{"compound": "Mg₃MnO₄", "space_group": "Pmmm, orthorhombic", "system": "(010) in-plane biaxial strain of +0.8%", "method": "LDA", "volume [Å³/atom]": 9.4}
{"compound": "WTiSn₂Se₈", "space_group": "C2/m, monoclinic", "system": "(001) in-plane biaxial strain of -1%", "method": "HLE17", "remark": "doubtful: the average over energy may be far from the value at the Fermi level itself, and can even change the other way", "density of states N(E) averaged over approximately EF ± 0.4 eV [states/eV per atom]": 0.507}
{"compound": "thortveitite-type In₂Si₂O₇", "method": "PBEsol", "shortest Si nearest-neighbour distance [Å]": 1.620, "d_max from Si to its first coordination shell [Å]": 1.646}
{"compound": "CsRbMgCrH₆", "space_group": "P3m1, trigonal", "system": "AFM, alternating (101̄1) planes", "method": "TASK", "maximum atom-resolved spin moment [Bohr magnetons]": 2.135}
{"compound": "Ca₃Cu₂O₅", "space_group": "Immm, orthorhombic", "system": "(010) in-plane biaxial strain of +1%", "method": "PBEsol+DMFT", "largest long-lived d-shell local moment in the paramagnetic state [Bohr magnetons]": 0.721, "largest unscreened (instantaneous) d-shell local moment [Bohr magnetons]": 0.898}
{"compound": "Hg₃Be₂Se₄Te", "space_group": "Imm2, orthorhombic", "method": "PET-OMAD-S (machine-learned potential)", "formation energy from the elements [eV atom⁻¹]": -0.35}
{"compound": "NaRhF₆", "space_group": "R3̄, rhombohedral", "system": "(0001) in-plane biaxial strain of +1%", "measured": "unstrained NaRhF6 (R-3): a = 5.24, c = 14.62 Å (powder XRD)", "method": "r2SCAN", "remark": "doubtful: the cell may not be fully relaxed", "unit cell dimension a [Å]": 5.137, "density ρ [g/cc]": 3.595}
{"compound": "ZrPtS₄", "space_group": "P2/m, monoclinic", "system": "-1% uniaxial deformation along [001]", "method": "TPSSh", "calculated band-gap energy [eV]": 1.26}
{"compound": "Co₃Pt₂PdNi₂", "space_group": "Pmmm, orthorhombic", "system": "+1.2% uniaxial deformation along [001]", "method": "LDA", "density of states N(E) averaged over approximately EF ± 0.2 eV [states/eV per atom]": 1.258, "spin polarisation near the Fermi level [%]": -68.57, "maximum atom-resolved spin moment [Bohr magnetons]": 1.902}
{"compound": "Y2NiZn", "space_group": "P21/m", "system": "+1.6% uniaxial strain along [001]", "method": "LDA", "density of states N(E) averaged over approximately EF ± 0.2 eV [states/eV per atom]": 0.891}
{"compound": "FeCdSn₅", "space_group": "Ama2, orthorhombic", "method": "SCAN", "density of states N(E) averaged over approximately EF ± 0.4 eV [states/eV per atom]": 0.536}
{"compound": "CrGaB₂O₆", "space_group": "R3̄, rhombohedral", "method": "HSE06", "maximum atom-resolved spin moment [Bohr magnetons]": 2.880}
{"compound": "HfZrO2Se2", "space_group": "Pmm2", "system": "at 8 GPa", "method": "PBEsol", "remark": "without LO-TO splitting", "maximum zone-center phonon frequency (no LO-TO splitting) [cm^-1]": 563}
{"compound": "Sb4SSeTe4", "system": "sheet, +2% uniaxial strain along a shortest lattice vector", "method": "r2SCAN", "effective mass of electrons [m0]": 0.13}
{"compound": "tetragonal CaTiO₃", "space_group": "I4/mcm, tetragonal", "measured": "CaTiO3 (Pnma): formation enthalpy = -1660.6 kJ/mol (298 K)", "method": "PBEsol", "formation energy from the elements [eV atom⁻¹]": -3.27}
{"compound": "Mn₂IrRu₂PtAl₂", "space_group": "P4̄m2, tetragonal", "method": "PBEsol", "elastic stiffness constant C13 [GPa]": 189.2, "elastic stiffness constant C33 [GPa]": 329.1, "elastic stiffness constant C44 [GPa]": 153.0, "maximum atom-resolved spin moment [Bohr magnetons]": 3.164, "Poisson's ratio (Voigt–Reuss–Hill average)": 0.295, "polycrystalline longitudinal sound velocity [km/s]": 5.728}
{"compound": "CaPb₂Te₃", "space_group": "C2/c, monoclinic", "method": "PET-MAD-S 1.6 (machine-learned potential)", "bulk modulus B0 [GPa]": 39}
{"compound": "TaSe₂", "space_group": "Fmm2, orthorhombic", "system": "(010) in-plane biaxial strain of +1%", "measured": "unstrained TaSe2 (P63/mmc): volume = 21.58 Å³/atom (diffraction)", "method": "optB88-vdW", "volume [Å³/atom]": 23.6}
{"compound": "LaYSi₂O₇", "space_group": "C2/c, monoclinic", "system": "C2 ordering, 33% unlike pairs", "method": "SevenNet-l3i5 (machine-learned potential)", "volume [Å³/atom]": 14.2}
{"compound": "Cu₂GeSSe₂", "space_group": "Cmc2₁, orthorhombic", "method": "HSE06", "volume [Å³/atom]": 20.7}
{"compound": "Ta₃Cu₅", "space_group": "P4/mmm, tetragonal", "method": "EAM (force field)", "volume [Å³/atom]": 13.6}
{"compound": "Cs₂PdH₆", "space_group": "Fm3̄m, cubic", "system": "using the Rb₂PdH₆ cell parameters", "method": "HSE06", "calculated band-gap energy [eV]": 4.23}
{"compound": "Pb₂SbTaO₆", "space_group": "R3̄, rhombohedral", "system": "under 6 GPa pressure", "method": "PBEsol", "volume [Å³/atom]": 13.8}
{"compound": "TiCoPtZn", "space_group": "I4̄m2, tetragonal", "method": "HSE06", "magnetic moment [μ_B/atom]": 0.00}
{"compound": "chalcopyrite ZnSiP2", "space_group": "I-42d", "system": "-0.8% biaxial strain in the (001) plane", "measured": "unstrained ZnSiP2 (I-42d): hole mass = 0.4 m_e (300 K, Hall effect)", "method": "LDA", "hole eff. mass (directional harmonic avg.) [m0]": 0.281}
{"compound": "In₂HfBr₂I₄", "space_group": "C2/m, monoclinic", "system": "(100) in-plane biaxial strain of -1.5%", "method": "WC", "calculated direct band gap [eV]": 1.998}
{"compound": "Mn₄FeAl₂O", "space_group": "P3̄m1, trigonal", "method": "PBEsol", "volume [Å³/atom]": 11.0}
{"compound": "ZrPt₂Si₂", "space_group": "I4/mmm, tetragonal", "method": "LDA", "lowest ω_opt(Γ) (< 0 if imaginary) [cm^-1]": -45.49}
{"compound": "CoNi₂Sn₃", "space_group": "P3̄m1, trigonal", "system": "using the CoNi₂Al₃ cell parameters", "method": "PET-OMat-S (machine-learned potential)", "bulk modulus B0 [GPa]": 456}
{"compound": "HfCo₂Ga", "space_group": "Pm3̄m, cubic", "method": "PBEsol", "ΔE vs. Fm3̄m order [meV per atom]": 105.6}
{"compound": "ZrS₃", "space_group": "P2₁/m, monoclinic", "method": "GFN1-xTB (tight binding)", "remark": "doubtful: it relaxed to a cell whose proportions differ from the given one's by over 8%", "effective mass of electrons [m0]": 0.88}
{"compound": "Ga2S2ClI", "space_group": "Pmm2", "method": "SCAN+rVV10", "effective mass of electrons [m0]": 0.87}